Calculated properties

With PBEsol, we obtain for orthorhombic B2CoFe [Amm2, no. 38] (+1% biaxial strain in the (100) plane) an atomic volume of 8 Å^3/atom. Calculations on monoclinic BaO4Sr [C2/m, no. 12] (at 16 GPa) with PBEsol+D3(BJ) yield an atomic volume of 13 Å^3/atom. Calculations on orthorhombic AlO (aluminum monoxide) [Imm2, no. 44] with vdW-DF2 yield an atomic volume of 16 Å^3/atom. With CHGNet 0.3.0 (machine-learned potential), we obtain for monoclinic LaO6Sr2W [C2/m, no. 12] (-1% biaxial strain in the (001) plane) an atomic volume of 15 Å^3/atom. Calculations on beta-CoGa with r²SCAN+rVV10 yield an atomic volume of 11 Å^3/atom. Experiment gives it a volume of 11.92 Å³/atom (diffraction). Calculations on KGeBiI6 [P312] with r2SCAN yield an atomic volume of 45 Å^3/atom. With r²SCAN+D3(BJ), we obtain for monoclinic Nb2PdS6 [C2/m, no. 12] (+1% uniaxial strain along [010]) an atomic volume of 19 Å^3/atom. With HSE12s, we obtain for orthorhombic Mo5Ta3 [Imm2, no. 44] an atomic volume of 16 Å^3/atom. Calculations on Nb2PtCo3 [R-3m] with PBEsol yield an atomic volume of 13 Å^3/atom. Calculations on monoclinic Cl8Hg2K2Pd [C2/m, no. 12] with PBEsol yield an atomic volume of 26 Å^3/atom. With PET-OMat-S (machine-learned potential), we obtain for rhombohedral Al9CoRuW [R3, no. 146] an atomic volume of 15 Å^3/atom. Calculations on tetragonal Co4Nb5W [P4/mmm, no. 123] (+1.5% uniaxial strain along [001]) with r2SCAN yield an atomic volume of 15 Å^3/atom. Calculations on cubic perovskite barium metasilicate with HSE06 yield an atomic volume of 11 Å^3/atom. Calculations on monoclinic Mo3Se4Te2 [Cm, no. 8] (at 4.5 GPa) with rev-vdW-DF2 yield an atomic volume of 21 Å^3/atom. With PBEsol, we obtain for triclinic BeCu2Se3SiTe [P1, no. 1] an atomic volume of 21 Å^3/atom. With PBEsol, we obtain for monoclinic Fe4PdPt3 [C2/m, no. 12] an atomic volume of 13 Å^3/atom.